First-principles data

CdZn$_2$STe$_2$ in Cm
functional: MACE-MPA-0 (machine-learned potential)
formation energy per atom: -0.54 eV per atom

W2GeSi3 in Amm2
functional: PBE+SOC
DOS near E$_F$ (about ±0.2 eV): 0.111 states/eV per atom

BAlSb$_2$ in R3m, +0.5% (0001) biaxial strain
functional: MACE-MPA-0 (machine-learned potential)
mean atomic volume: 24.0 Å^3/atom

TaSnS3Se, sheet, +1% biaxial strain in its plane
functional: DFT (r2SCAN)
remark: doubtful
electron work function: 5.46 eV

Al$_3$Ti$_3$C$_4$ in P3m1, at the lattice parameters of Hf$_3$Ti$_3$C$_4$
functional: DFT (LDA)
calculated bandgap energy: 0.00 eV

Zr$_2$HfO$_6$ in I4/mmm, P = 6 GPa
functional: DFT (r2SCAN)
mean atomic volume: 10.6 Å^3/atom

ordered AlSb$_{0.5}$As$_{0.5}$ in R3m
functional: MS2
remark: doubtful: it includes the strain energy of another functional's geometry
formation energy per atom: -0.37 eV per atom

Hf$_2$TiC$_3$ in P2/m, -1.2% (001) biaxial strain
functional: PET-OMat-S (machine-learned potential)
mean atomic volume: 11.6 Å^3/atom

Fe3C in Pnma
functional: DFT (PBE)
DOS near E$_F$ (about ±0.4 eV): 1.023 states/eV per atom
spin polarization P close to the Fermi level: 1.87 %
largest local magnetic moment (spin contribution): 1.720 μB

MnSnCl$_6$ in R3
functional: DFT (LDA)
mean atomic volume: 23.1 Å^3/atom

CoAu2Ag in C2/m
functional: DFT (PBEsol)
DOS near E$_F$ (about ±0.2 eV): 1.015 states/eV per atom
average v$_F$: 2.765 10⁵ m/s
spin polarization P close to the Fermi level: -70.59 %
largest local magnetic moment (spin contribution): 1.750 μB

tungsten diselenide (WSe$_2$), two-dimensional (2D) nanosheet
functional: DFT (PBE)
remark: without LO-TO splitting
highest optical phonon frequency at Γ: 300 cm-1

LaH$_2$F in P6/mmm, [11$\bar{2}$0] axis strained by +1.6%, remaining dimensions unchanged
functional: DFT (PBEsol)
average nearest-neighbor distance: 2.338 angstrom
shortest La–neighbor distance in the first coordination shell: 2.305 angstrom
longest La–X distance (X = first-shell neighbor): 2.413 angstrom

Ti$_4$W$_2$CN in P$\bar{3}$m1
functional: DFT (PBE)
DOS near E$_F$ (about ±0.2 eV): 0.887 states/eV per atom

Sr$_2$ScBiO$_6$ in C2/c
functional: DFT (PBEsol)
remark: without LO-TO splitting
highest optical phonon frequency at Γ: 694 cm-1

Fe$_2$CoNi in P4/mmm, +1% (001) biaxial strain
functional: DFT (LDA)
DOS near E$_F$ (about ±0.2 eV): 1.569 states/eV per atom
average v$_F$: 2.124 10⁵ m/s
spin polarization P close to the Fermi level: 38.61 %
largest local magnetic moment (spin contribution): 1.769 μB
strain energy: 2.114 meV per atom
mean in-plane stress (negative in compression): 3.328 GPa

ordered In$_4$Ge$_{0.5}$Si$_{0.5}$O$_8$ in P$\bar{1}$
functional: HSE06@PBE
calculated E$_g$ (direct): 2.754 eV

ScGe$_2$NbO$_8$ in I$\bar{4}$
functional: MACE-MPA-0 (machine-learned potential)
bulk elastic modulus: 195 GPa

Nb$_4$CN$_3$ in R$\bar{3}$m
functional: PET-OMAD-S (machine-learned potential)
arithmetic mean of the Voigt and Reuss shear moduli: 137.4 GPa
Young's modulus (Voigt–Reuss–Hill average): 355.2 GPa
stiffness matrix element C11: 441.7 GPa
stiffness matrix element C12: 179.2 GPa
stiffness matrix element C13: 222.3 GPa
stiffness matrix element C33: 437.9 GPa

ordered Sn$_{0.25}$Ge$_{0.5}$Si$_{0.25}$O$_2$ in C2/m
functional: rigid-ion Morse (force field)
bulk elastic modulus: 267 GPa

ordered SnS$_{0.25}$Te$_{0.75}$ in Pm
functional: DFT (PBEsol)
formation energy per atom: -0.31 eV per atom

thortveitite-type Ca2As2O7 in C2/m
functional: PBE0
calculated E$_g$ (direct): 6.134 eV

Li$_8$WO$_6$ in R$\bar{3}$, +3% (0001) biaxial strain
functional: MACE-MPA-0 (machine-learned potential)
mean atomic volume: 9.5 Å^3/atom

BaCoSO in Cmcm, +2% biaxial strain in the (100) plane, other dimensions held
functional: PBEsol+U
largest local magnetic moment (spin contribution): 2.624 μB
lab value: unstrained BaCoSO (orthorhombic, BaZnSO type, Cmcm): ordered moment 2.75 μB (for Co, neutron powder diffraction)